## trigonal ordered MoTe0.5Se1.5 in P3m1
rev-vdW-DF2 results
computed band gap Eg: 0.66 eV
measured: MoTe0.5Se1.5 (alloy, P63/mmc): optical gap 1.42 eV (1 layer, photoluminescence peak)

## monoclinic Al2Si2O7 in C2/c
HSE06 results
computed band gap Eg: 7.17 eV

## rhombohedral Ca3SnSe4 in R-3m
HSE06 results
computed band gap Eg: 2.06 eV

## Na2S in Pnma
HSE06 results
computed band gap Eg: 3.21 eV